Simulation summary

formula & space group & case & experiment & theory & remark & computed minimum direct band gap [eV] \\
\hline
wurtzite boron phosphide & - & (10-10) face, 5.5 Å film & BP (F-43m): smallest direct gap 4.25 eV (film, photo- and electroreflectance) & DFT-PBE & - & 1.758 \\
antimony telluride (Sb$_{2}$Te$_{3}$) & Pnma & free-standing 2D crystal, 3 layers & - & HSE06@PBE & - & 0.824 \\
wurtzite AlP & P63mc & (11-20) surface, 7.7 Å film & bulk AlP (cubic, F-43m): smallest direct gap 3.6 eV (4.2 K, at Γ point) & HSE06@PBE & - & 2.627 \\
ordered Mg$_{0.75}$Zn$_{0.25}$O & P4/mmm & (110) face, 10.7 Å film & - & DFT-PBE & - & 2.763 \\
antifluorite magnesium stannide & Fm-3m & (111) face, 15.7 Å film & bulk Mg2Sn (Fm-3m): smallest direct gap 1.2 eV & r2SCAN+rVV10 & - & 1.257 \\
yttrium niobate (YNbO$_{4}$) & P2/c & - & YNbO4 (monoclinic fergusonite, C2/c): band gap 4.55 eV (powder, UV-vis diffuse reflectance) & PBE0@PBE & - & 6.513 \\
SnHfS$_{3}$ & Pnma & (010) face, 3.7 Å film & - & HSE06@PBE & - & 3.010 \\
indium nitride (InN) & - & (10-10) face, 6.2 Å film & bulk InN (P63mc): band gap 0.7 eV (300 K, direct) & rSCAN & - & 0.778 \\
zirconia (ZrO$_{2}$) & P4$_{2}$/nmc & (100) face, 14.3 Å film & ZrO2 (tetragonal, P42/nmc): smallest direct gap 5.87 eV (film, nanostructure, 5 nm layers in Al2O3 nanolaminate, Al2O3 absorption subtracted, optical transmission and reflection) & DFT-PBEsol & doubtful: the cells may differ in a second way, such as a distortion that only some of them made, so their differences needn't come from the stated change & 3.487 \\
SiP & C2/m & sheet, 2 layers & bulk SiP (Cmc21): band gap 1.71 eV & DFT (LDA) & - & 1.266 \\
SiO2 & - & (110) film, about 12 Å thick, with Se for the outermost O & - & DFT (LDA) & - & 2.511 \\
PbSi3C4 & P3m1 & (11-20) surface, 8.1 Å film & - & HSEsol & - & 0.799 \\